Simulation summary

Compound; Space group; Case; Functional; Remark; Result; measured
Cs2ScInI4Br2; P-1; -; r²SCAN; doubtful; hole mass (harmonic mean over directions) 0.643 m_e; -
Cs1 I6 Sc1 Sr1; #149; -; LDA; doubtful: it includes the strain energy of another functional's geometry; formation energy -1.77 eV per atom; -
Ga1 Pd6 Y1; #123; -; MACE-MPA-0 (machine-learned potential); -; "shear modulus (Hill average) 45.75 GPa; Young's modulus (Hill average) 123.1 GPa; elastic constant C11 176.6 GPa; elastic constant C12 108.4 GPa; elastic constant C13 113.7 GPa; elastic constant C33 166.8 GPa"; -
Al3 In1 P1 Sb3; #160; -; PBEsol; without LO-TO splitting; highest zone-center phonon frequency 417 cm⁻¹; -
Hf1 La1 N1 O2; #24; -; r²SCAN; -; static dielectric constant 42.9; Hf1 La1 N1 O2 (Pnma): static permittivity 30
Ba2TiS2Te2; I4/mmm; on the lattice of Ba2ZrS2Te2; r²SCAN; -; density of states within about 0.2 eV of the Fermi level 0.187 states/eV per atom; -
Au1 F1 Ra1 Se1; #129; biaxial ε∥ = -1%, (110) plane; HSE06; -; volume 23.4 Å³ per atom; -
P3 Ta2; #187; -; PBEsol; without LO-TO splitting; highest zone-center phonon frequency 533 cm⁻¹; -
Ta3Ir; Pm-3n; on the lattice of Mo3Ir; PET-OMAD-S (machine-learned potential); without LO-TO splitting; highest zone-center phonon frequency 293 cm⁻¹; -
Cd1 Cl6 K1 Tl1; #149; -; r²SCAN; -; volume 30.3 Å³ per atom; -
TaRu3Si2; P4/mmm; -; r²SCAN; -; volume 13.4 Å³ per atom; -
ordered PdIn0.5Al0.5; #123; -; optB88-vdW; -; lowest optical phonon at the zone centre (negative if imaginary) 73.13 cm⁻¹; -
BaLa2O4; Fd-3m; -; r2SCAN+D4; doubtful: it includes the strain energy of another functional's geometry; formation energy -3.45 eV per atom; -
silicon phosphide; #160; -; rVV10; without LO-TO splitting; highest zone-center phonon frequency 525 cm⁻¹; SiP (Cmc21): highest zone-centre phonon 554 cm⁻¹ (polarised Raman)
In1 Pd7; #139; -; GFN1-xTB (tight binding); -; volume 15.9 Å³ per atom; -
hexagonal hafnium diboride; -; -; r²SCAN; -; volume 9.9 Å³ per atom; volume 9.90 Å³/atom (diffraction)
rutile SnO2; P42/mnm; -; PBEsol; -; "lattice constant a 4.773 Å; lattice constant c 3.217 Å; density 6.830 g/cm³; mean distance to the nearest neighbour 2.067 Å; shortest distance from Sn to its first shell of neighbours 2.067 Å; longest distance from Sn to its first shell of neighbours 2.073 Å"; a = 4.74, c = 3.187 Å (powder, room-temperature XRD), density 6.994 g/cm³ (rutile)
Be1 Mg1 Se3 Zn1; #156; +3.6% [1-100]/[0001] shear strain; r2SCAN+rVV10; -; "energy relative to the unstrained cell 1.645 meV/atom; shear stress 0.657 GPa"; -
ordered In0.4Sc0.6N; #160; keeping the Ga2Sc3N5 lattice; r²SCAN; -; theoretical smallest direct gap 2.215 eV; -
ordered Sr0.5Ca1.5Zn; #123; -; r²SCAN; -; volume 32.0 Å³ per atom; -
Ac4N2O2BrCl; C222; -; r²SCAN; -; "density 7.273 g/cm³; mean distance to the nearest neighbour 2.701 Å; lattice constant a 6.020 Å; lattice constant b 13.65 Å; lattice constant c 6.020 Å; mean distance from Br to its 22 nearest neighbours 4.015 Å"; -
O4 Ta1 Ti1; #109; -; HSE06; -; theoretical band gap 1.84 eV; -
zincblende beryllium oxide; -; biaxial ε∥ = -3%, (001) plane; r²SCAN; without LO-TO splitting; highest zone-center phonon frequency 746 cm⁻¹; unstrained BeO (bromellite, P63mc): highest zone-centre phonon 1097 cm⁻¹ (Raman)
Co8 Ni1 Rh1; #83; -; LDA; -; "density of states within about 0.4 eV of the Fermi level 1.373 states/eV per atom; spin polarisation near the Fermi level -41.11 %; largest spin moment on one atom 1.662 μB"; -
rhombohedral alite (tricalcium silicate); -; +1% uniaxial deformation along [0001], cell otherwise fixed; r²SCAN; without LO-TO splitting; highest zone-center phonon frequency 961 cm⁻¹; -
Co1 In2 Sc3; #123; -; BEEF-vdW; -; "density of states within about 0.2 eV of the Fermi level 0.491 states/eV per atom; spin polarisation near the Fermi level -4.81 %; shear modulus (Hill average) 39.90 GPa; Young's modulus (Hill average) 101.4 GPa; elastic constant C11 123.5 GPa; elastic constant C12 31.34 GPa"; -
CaTiF6; C2/m; -; mBEEF; -; volume 17.8 Å³ per atom; CaTiF6 (R-3m): volume 16.99 Å³/atom (diffraction)
NbVF6; I4/mmm; +1% uniaxial strain along [110], other dimensions held; r²SCAN; -; net magnetic moment 0.00 μB per atom; -
Be4 O1 Te3; #215; -; PBEsol; -; "shear modulus (Hill average) 46.16 GPa; Young's modulus (Hill average) 115.6 GPa; highest zone-centre vibration of the computed cell 552.5 cm⁻¹; energy of mixing from BeTe and BeO in the F-43m structure 382.0 meV/atom; Poisson's ratio (Hill average) 0.252; longitudinal speed of sound in a polycrystal 5.172 km/s"; -
ordered Sc0.8In0.2N; #87; -; r²SCAN; -; volume 11.7 Å³ per atom; -
Nb5Ru; P4/mmm; +1.6% uniaxial strain along [100]; PBEsol; without LO-TO splitting; highest zone-center phonon frequency 248 cm⁻¹; -
Br2 I4 Na1 Rb2 Rh1; #12; 4 GPa; TASK; -; theoretical band gap 1.44 eV; -